First-principles data

## tetragonal NbIrAl2 in I-4m2, tetragonal
DFT-PBEsol results
formation energy: -0.47 eV/atom

## RuSi in P63/mmc
DFT-PBEsol results
remark: doubtful: it includes the strain energy of another functional's geometry
formation energy: -0.41 eV/atom
measured: RuSi (phase not stated): formation enthalpy -67 kJ/mol (298 K)

## β-CoAl
WC results
remark: doubtful: it includes the strain energy of another functional's geometry
formation energy: -0.60 eV/atom
measured: formation enthalpy -110 kJ/mol (thermochemical measurement)

## rhombohedral Ca7MnPt2O12 in R32, rhombohedral
PBE+U results
formation energy: -2.62 eV/atom

## tetragonal GeScSbSe4 in I-4m2, tetragonal
DFT-PBE results
formation energy: -0.67 eV/atom

## monoclinic Hf3Nb3C2N4 in C2/m, monoclinic
DFT-PBEsol results
formation energy: -1.39 eV/atom

## hexagonal AuCu in P-6m2, hexagonal
DFT-PBE results
formation energy: 0.03 eV/atom
measured: AuCu (phase not stated): formation enthalpy -4.46 kcal/mol, or -0.0967 eV/atom (298.15 K)

## 2H-SiGe
PET-OMat-S (machine-learned potential) results
formation energy: 0.03 eV/atom